compound & symmetry & case & functional & atomic volume [Å³ per atom] & measured \\
\hline
LiPO2 & P2_1/m, No. 11 & - & HSE06+D3 & 11.6 & - \\
TlCoF6 (thallium cobalt fluoride) & R-3, No. 148 & - & r2SCAN & 13.3 & - \\
Ru2B3 (ruthenium boride) & P6_3/mmc, No. 194 & pressure: 15 GPa & r²SCAN-L & 9.0 & Ru2B3 (P63/mmc) at ambient pressure: volume = 9.36 Å³/atom (diffraction) \\
lutetium sulfide (Lu2S3) & R-3m, No. 166 & (0001) in-plane biaxial strain of -1% & HSE06+D3 & 25.1 & - \\
MgHg3S4 & C2/m & - & PET-OMAD-S (machine-learned potential) & 20.7 & - \\
YFeB & P4/nmm & +3% biaxial strain in the (001) plane & MACE-MPA-0 (machine-learned potential) & 16.8 & - \\
intermetallic Co4Pt5Ni & P4/mmm, No. 123 & pressure: 1.5 GPa & PET-OMat-S (machine-learned potential) & 13.3 & - \\
CH3F2NOS & P-1, No. 2 & pressure: 0.5 GPa & r²SCAN+D4 & 10.7 & - \\